DFT results

formula, space group, case, functional, remark, theoretical smallest direct gap [eV], measured
BiSbSe₃, -, "two-dimensional (2D) nanosheet, +1% equibiaxial in-plane strain", HSE06, -, 1.457, -
K4ZnP2, R-3m, +1.5% shear strain between [0001] and [1-100], HSE06@PBE, -, 1.686, -
CuInSn₂P₄, I-4, -, SCAN, -, 0.473, -
B6P, R-3m, -1% biaxial strain in the (10-10) plane, HSE06@PBE, "doubtful: the step to a band edge, which was taken from another method's bands, may not hold here", 3.457, -
monoclinic lithium zirconate, C2/c, -, PBEsol, -, 3.885, "smallest direct gap 5.5 eV (powder, UV-vis diffuse reflectance)"
SbBiN₂O, Cc, +3.6% shear deformation between [010] and [001], LDA, -, 0.585, -
molybdenum disulfide (MoS₂), -, "two-dimensional (2D) nanosheet, +0.8% equibiaxial in-plane strain", HSE06@PBE, -, 2.216, -
Ge₂Sb₂S₅, Cm, -, HSE03, -, 0.487, -
CsPbFBr₂, P4/mmm, -, PBE0@PBE, -, 3.037, -
CdSc₂SnO₆, P-3m1, -, r²SCAN+rVV10, -, 0.781, -
TaNbO₅, P2₁/m, "(001) in-plane biaxial strain of -4.5%, no out-of-plane cell relaxation", PBE0@PBE, -, 4.896, -
NaAlGe, F-43m, -, r²SCAN, -, 0.647, -
HfGeSi₂O₈, P3m1, -, HSE06, -, 5.900, -
InAlN₂, P3m1, under biaxial strain of -0.5% in the (0001) plane, GW (G0W0 from PBEsol), -, 1.916, "Al0.5In0.5N (alloy, wurtzite, P63mc): optical gap 2.56 eV (film, sputtered on sapphire, degenerate n-type 10^20-10^21 cm-3, Burstein-Moss shifted)"
Al₃P₂Sb, P3m1, -, MS2, -, 1.308, -
cuprite (cuprous oxide), -, uniaxially strained by -3% along [111], GW (G0W0 from PBE), -, 1.218, unstrained Cu2O (Pn-3m): band gap 2.0 eV (bulk)